{"formula": "LaPd2Ga2", "sg": "I4/mmm", "case": "(103)-oriented surface", "xc": "the study of adsorption in HSE06+D4 (starting from r2SCAN's structures)", "adsorption energy of H by HSE06+D4 [eV]": -0.72, "adsorption energy of CO by HSE06+D4 [eV]": -1.24, "adsorption energy of H less that of CO by HSE06+D4 [eV]": 0.52}
{"formula": "Zr7C6", "sg": "R-3", "xc": "GGA-PBEsol", "shear modulus [GPa]": 153, "Young's modulus [GPa]": 366}
{"formula": "WNiP8", "sg": "P-31c", "xc": "r2SCAN meta-GGA", "formation energy [eV per atom]": -0.3}
{"formula": "cubic BaSnO3", "sg": "Pm-3m", "xc": "HSE06 hybrid DFT", "calculated least direct gap [eV]": 2.93, "calculated band gap with spin-orbit coupling [eV]": 2.49, "experimental value": "smallest direct gap = 3.1 eV (cubic perovskite, single crystal, optical transmission), band gap = 3.2 eV (perovskite)"}
{"formula": "K9Hg5TlTe5", "sg": "I-4", "xc": "r2SCAN meta-GGA", "electronic permittivity by r2SCAN": 6.83}
{"formula": "Ti3HCl5", "sg": "P31m", "xc": "rev-vdW-DF2", "formation energy [eV per atom]": -1.4}
{"formula": "ScSi", "sg": "Pnma", "case": "(210) surface", "xc": "r2SCAN meta-GGA", "adsorption energy of whole H2 in r2SCAN [eV]": -0.25}
{"formula": "Mg2Cd3ZnO6", "sg": "C2/m", "xc": "r2SCAN meta-GGA", "magnetic moment [μB per atom]": 0.0}
{"formula": "Fe3Pd8", "sg": "C2/m", "xc": "r2SCAN meta-GGA", "energy of the cheapest swap of two unlike atoms [eV]": 0.19}
{"formula": "GeV2O5", "sg": "Cmcm", "xc": "r2SCAN meta-GGA", "formation energy [eV per atom]": -2.3}
{"formula": "NaSr6O6(O2)", "sg": "P2_1/m", "xc": "GGA-PBEsol", "remark": "the magnetic order is undecided", "largest atomic moment [μB]": 0.34, "magnetisation [T]": 0.05, "size of the spin polarisation at Fermi level [%]": 100, "lead of parallel spins over the best other order [meV per magnetic atom]": 0.0}
{"formula": "Ti4Pt2C2N", "sg": "P-3m1", "xc": "GGA-PBEsol", "bulk modulus [GPa]": 242}
{"formula": "Ba12BiV7O32", "sg": "Cm", "case": "neutral vacancy on the O sublattice", "xc": "r2SCAN meta-GGA", "change of the net moment by a vacancy [μB]": 0.00}
{"formula": "Zr4Si5Se", "sg": "Cmcm", "case": "(010)-oriented surface", "xc": "r2SCAN meta-GGA", "surface energy [J/m²]": 0.3}
{"formula": "Fe3NiGe6", "sg": "P-4c2", "xc": "r2SCAN meta-GGA", "magnetic moment [μB per atom]": 0.2}
{"formula": "SnTa2O6", "sg": "C2/c", "xc": "r2SCAN meta-GGA", "density [g/cm³]": 8.20, "energy above competing phases [meV/atom]": -28, "cohesive energy [eV/atom]": 6.77}
{"formula": "Pd11Sb2As2", "sg": "Fd-3m", "xc": "r2SCAN meta-GGA", "formation energy [eV per atom]": -0.4}
{"formula": "KErS2", "sg": "R-3m", "xc": "r2SCAN meta-GGA", "remark": "4f moments left out", "magnetic moment [μB per atom]": 0.0}
{"formula": "Ti3AlH", "sg": "Pm-3m", "xc": "r2SCAN meta-GGA", "density [g/cm³]": 4.24, "cohesive energy [eV/atom]": 4.40, "states at Fermi level [per eV per atom]": 0.797}
{"formula": "Tl2Si3O7", "sg": "P-421m", "xc": "HSE06 hybrid DFT", "calculated least direct gap [eV]": 4.32}
{"formula": "Ba2PbHfO6", "sg": "R-3", "xc": "r2SCAN meta-GGA", "density [g/cm³]": 8.32, "energy above competing phases [meV/atom]": -1, "cohesive energy [eV/atom]": 5.82}
{"formula": "Sc3Hf2B4N3", "sg": "P63/mmc", "case": "(10-16) surface", "xc": "r2SCAN meta-GGA", "surface energy [J/m²]": 2.6}
{"formula": "K3Au4Te4", "sg": "Pbam", "xc": "r2SCAN meta-GGA", "volume [Å³ per atom]": 31}
{"formula": "AgZnBeAlTe4", "sg": "Pc", "case": "carriers: holes", "xc": "HSE06 with spin-orbit coupling where it matters, at 300 K", "density-of-states mass of the holes in HSE06 [mₑ]": 0.48}
{"formula": "Li2VF6", "sg": "R-3", "xc": "r2SCAN+rVV10", "bulk modulus [GPa]": 34}
{"formula": "Cd2(NH3)F4", "sg": "R-3m", "xc": "HSE06 hybrid DFT", "calculated least direct gap [eV]": 5.22, "calculated band gap with spin-orbit coupling [eV]": 4.53}
{"formula": "YAuS2", "sg": "R-3m", "xc": "r2SCAN meta-GGA", "volume [Å³ per atom]": 27}
{"formula": "Sc7GaN7", "sg": "P3m1", "xc": "r2SCAN meta-GGA", "remark": "the magnetic order is undecided", "largest atomic moment [μB]": 0.08, "magnetisation [T]": 0.02, "size of the spin polarisation at Fermi level [%]": 34}
{"formula": "Mg2CdSe3", "sg": "Cc", "xc": "r2SCAN+rVV10", "volume [Å³ per atom]": 27}
{"formula": "KScTe2", "sg": "R-3m", "xc": "r2SCAN meta-GGA", "volume [Å³ per atom]": 33}
{"formula": "Cu2Th3S7", "sg": "P6_3", "case": "(10-11)-oriented surface", "xc": "r2SCAN meta-GGA", "remark": "may be polar", "surface energy [J/m²]": 0.8}
{"formula": "SmTaON2", "sg": "P212121", "case": "(100) surface", "xc": "the study of adsorption in HSE06 (starting from r2SCAN's structures)", "adsorption energy of CO by HSE06 [eV]": -1.42}